DFT-r2SCAN run on Nb₂VN₃ (C2/m, monoclinic) finished: unit cell dimension a = 12.02 Å, b lattice parameter = 2.918 Å, c lattice constant = 7.400 Å, crystal density = 7.722 g cm⁻³, mean NN distance = 2.123 Å, conventional-cell β = 112.5 degrees
DFT-PBE run on ordered Cd₀.₅Zn₀.₅S (P3m1, trigonal) finished: unit cell dimension a = 4.002 Å, c lattice constant = 6.617 Å, crystal density = 4.377 g cm⁻³, mean NN distance = 2.409 Å, minimum first-shell coordination distance d_min of Zn = 2.351 Å, distance from Zn to its farthest first-shell neighbor = 2.420 Å
DFT-PBEsol run on LaNi₃ (R3̄m, rhombohedral), 12 GPa finished: unit cell dimension a = 4.846 Å, c lattice constant = 23.97 Å, crystal density = 9.659 g cm⁻³, mean NN distance = 2.495 Å, Ni-site bond distance averaged over the first neighbor shell = 2.606 Å; vs expt.: LaNi3 (R-3m) at ambient pressure: a = 5.086, c = 25.01 Å (diffraction)
DFT-PBE run on YW₆P₄Cl₄ (P1̄, triclinic), uniaxial [010] strain of -2.4% finished: unit cell dimension a = 6.579 Å, b lattice parameter = 6.408 Å, c lattice constant = 6.607 Å, crystal density = 8.719 g cm⁻³, mean NN distance = 2.476 Å, minimum first-shell coordination distance d_min of W = 2.430 Å
DFT-PBEsol run on W2S3Se, sheet, -0.5% uniaxial strain in its plane, at right angles to a shortest lattice vector finished: unit cell dimension a = 3.179 Å, b lattice parameter = 5.469 Å, mean NN distance = 2.415 Å, distance between the outermost atomic planes = 3.295 Å, minimum first-shell coordination distance d_min of S = 2.389 Å, distance from S to its farthest first-shell neighbor = 2.406 Å
rev-vdW-DF2 run on MoSeTe (P3̄m1, trigonal) finished: unit cell dimension a = 3.419 Å, c lattice constant = 13.57 Å, crystal density = 7.314 g cm⁻³, mean NN distance = 2.611 Å
DFT-PBE run on Cr₁₂AsP₆ (P6̄, hexagonal) finished: unit cell dimension a = 8.858 Å, c lattice constant = 3.418 Å
rev-vdW-DF2 run on PbMgSSe (Pm, monoclinic), 1 GPa finished: unit cell dimension a = 4.107 Å, b lattice parameter = 4.082 Å, c lattice constant = 11.55 Å, crystal density = 5.874 g cm⁻³, mean NN distance = 2.733 Å, minimum first-shell coordination distance d_min of Mg = 2.574 Å
DFT-PBE run on PbSiCSn (P3m1, trigonal) finished: unit cell dimension a = 3.476 Å, c lattice constant = 8.634 Å, crystal density = 6.728 g cm⁻³, mean NN distance = 2.251 Å
PBE+U run on CoRhBO₄ (Pnma, orthorhombic) finished: unit cell dimension a = 10.16 Å, b lattice parameter = 5.998 Å, c lattice constant = 4.461 Å
DFT-PBE run on cubic perovskite KNiF₃ finished: unit cell dimension a = 4.055 Å, crystal density = 3.855 g cm⁻³, mean NN distance = 2.195 Å, minimum first-shell coordination distance d_min of K = 2.867 Å, distance from K to its farthest first-shell neighbor = 2.867 Å; vs expt.: a = 4.012 Å, density = 3.99 g/cm³ (perovskite)
DFT-PBE run on GeZr₂O₆ (C2, monoclinic) finished: unit cell dimension a = 9.920 Å, b lattice parameter = 6.065 Å, c lattice constant = 6.415 Å, crystal density = 3.023 g cm⁻³, mean NN distance = 1.852 Å, conventional-cell β = 92.38 degrees
DFT-PBE run on ordered Sr₀.₅Ca₀.₅F₂ (R3̄m, rhombohedral) finished: unit cell dimension a = 4.034 Å, c lattice constant = 39.34 Å, crystal density = 3.661 g cm⁻³, mean NN distance = 2.413 Å
DFT-PBE run on ordered In₀.₅Ga₀.₂₅Al₀.₂₅P (R3m, rhombohedral) finished: unit cell dimension a = 4.051 Å, c lattice constant = 39.79 Å, crystal density = 3.967 g cm⁻³, mean NN distance = 2.430 Å, minimum first-shell coordination distance d_min of In = 2.525 Å, distance from In to its farthest first-shell neighbor = 2.581 Å
DFT-PBEsol run on CsAlO₂ (Fd3̄m, cubic) finished: unit cell dimension a = 8.121 Å, crystal density = 4.760 g cm⁻³, mean NN distance = 2.160 Å, minimum first-shell coordination distance d_min of Al = 1.758 Å, distance from Al to its farthest first-shell neighbor = 1.758 Å; vs expt.: a = 8.098 Å (diffraction)
rev-vdW-DF2 run on SnReSe₄ (P3̄m1, trigonal) finished: unit cell dimension a = 3.698 Å, c lattice constant = 11.76 Å, crystal density = 7.399 g cm⁻³, mean NN distance = 2.633 Å, minimum first-shell coordination distance d_min of Sn = 2.702 Å, distance from Sn to its farthest first-shell neighbor = 2.702 Å